Simulation summary

compound & symmetry & case & method & remark & result & measured \\
\hline
monoclinic Nb3AsP2 & Cm, monoclinic & biaxially strained by +1% in the (010) plane & r2SCAN meta-GGA & - & cell length a 12.16 angstrom; b-axis lattice constant 3.360 angstrom; cell length c 10.19 angstrom; crystal density 6.905 g cm⁻³; average nearest-neighbor distance 2.559 angstrom; minimum first-shell distance around P 2.531 angstrom & - \\
Pd3Ru2PtSi3 & Amm2 & -1% biaxial strain in the (001) plane & DFT (PBEsol) & - & maximum distance from Pt to its first-shell neighbors 2.915 angstrom; strain perpendicular to the (001) plane 1.469 % & - \\
monoclinic VTa2C3 & C2/c, monoclinic & +3.38% shear deformation between [100] and [010] & r2SCAN meta-GGA & - & average nearest-neighbor distance 2.140 angstrom; minimum first-shell distance around V 2.099 angstrom; maximum distance from V to its first-shell neighbors 2.315 angstrom & - \\
orthorhombic Ni4CoGd & Cmmm, orthorhombic & +1.5% [100] uniaxial strain & WC & - & calculated E_gap 0.00 eV & - \\
trigonal MgGeN2 & P3m1, trigonal & - & MACE-MPA-0 (machine-learned potential) & - & shear modulus (VRH average) 67.71 GPa; VRH Young's modulus 172.9 GPa; elastic stiffness c11 227.2 GPa; elastic stiffness c12 83.29 GPa; elastic stiffness c13 68.95 GPa; elastic stiffness c33 266.5 GPa & - \\
tetragonal Ga2BC2 & I4/mmm, tetragonal & - & DFT (PBEsol) & - & cell length a 3.264 angstrom; cell length c 10.13 angstrom; crystal density 5.361 g cm⁻³; average nearest-neighbor distance 1.691 angstrom & - \\
Sn2SSe & - & sheet & DFT (PBEsol) & doubtful: the k-points may have missed a band edge, or a crossing of bands & CBM depth below vacuum 3.39 eV & - \\
tetragonal Ruddlesden-Popper Hf2Sr3O7 & - & - & DFT (PBE) & - & hole effective mass mh* harmonically averaged over directions 1.404 m_0 & - \\
cubic SrB6 & Pm-3m, cubic & - & DFT (PBEsol) & without LO-TO splitting & highest optical phonon frequency at Γ 1227 1/cm & - \\
orthorhombic ordered Ba0.5Sr0.5ZrO3 & Cmcm, orthorhombic & under biaxial strain of +1.6% in the (001) plane, other dimensions fixed & DFT (PBE) & doubtful & hole effective mass mh* harmonically averaged over directions 2.113 m_0 & - \\
hexagonal SnTa & P6_3/mmc, hexagonal & - & DFT (PBEsol) & - & mean density of states in a window of roughly ±0.2 eV centred on EF 0.962 states/eV per atom & - \\
monoclinic Al2Ga2InYSb6 & Cm, monoclinic & - & DFT-LDA & - & ΔEf -0.17 eV/atom & - \\
trigonal Sn2CuAu & P3m1, trigonal & biaxially strained by -1.2% in the (0001) plane & r2SCAN+D3(BJ) & - & mean density of states in a window of roughly ±0.4 eV centred on EF 0.312 states/eV per atom & - \\
orthorhombic Si5CGe4 & Imm2, orthorhombic & - & DFT-LDA & - & ΔEf 0.15 eV/atom & - \\
cubic CdCo3N & Pm-3m, cubic & - & revPBE & - & ΔEf 0.12 eV/atom & - \\
trigonal CuAgCl2 & P3m1, trigonal & - & DFT (PBE) & - & cell length a 3.946 angstrom; cell length c 6.921 angstrom; crystal density 4.312 g cm⁻³; average nearest-neighbor distance 2.398 angstrom; minimum first-shell distance around Ag 2.556 angstrom; maximum distance from Ag to its first-shell neighbors 2.625 angstrom & - \\
CdHgZn2Se4 & P3m1 & +2% biaxial strain in the (0001) plane & DFT (PBEsol) & - & cell volume per atom 26.1 Å^3/atom & - \\
tetragonal TiHf2P2O & I4/mmm, tetragonal & - & r2SCAN meta-GGA & - & mean density of states in a window of roughly ±0.2 eV centred on EF 0.680 states/eV per atom & - \\
tetragonal TiZr2NbO8 & I-4, tetragonal & - & SevenNet-0 (machine-learned potential) & without LO-TO splitting & highest optical phonon frequency at Γ 617 1/cm & - \\
GeSi5N8 & Pm & -3% biaxial strain in the (010) plane, other dimensions held & HSE06+D3(BJ) & - & calculated E_gap 5.45 eV & - \\
monoclinic ordered PbS0.25Se0.5Te0.25 & Cm, monoclinic & - & DFT (PBEsol) & - & cell length a 14.40 angstrom; b-axis lattice constant 4.340 angstrom; cell length c 7.505 angstrom; crystal density 8.244 g cm⁻³; average nearest-neighbor distance 3.021 angstrom; β (conventional cell) 99.93 deg & - \\
rhombohedral BiSbSeTe2 & R3m, rhombohedral & at 3 GPa & PBE+D3 & - & cell volume per atom 29.9 Å^3/atom & - \\
1T-HfS2 & P-3m1 & -1.5% biaxial strain in the (0001) plane & PBE+D3(BJ) & - & lowest optical phonon frequency at Γ (imaginary shown as negative) 153.5 1/cm; one-third of the trace of the high-frequency dielectric tensor 9.585; long-wavelength index of refraction (isotropic average) 3.096 & unstrained HfS2 (P-3m1): electronic permittivity = 6.2 (in the basal plane), refractive index = 2.49 \\
orthorhombic ordered W0.25Mo0.75S2 & Pmm2, orthorhombic & - & GFN1-xTB (tight binding) & doubtful: it relaxed to a cell whose proportions differ from the given one's by over 8% & B0 56 GPa & - \\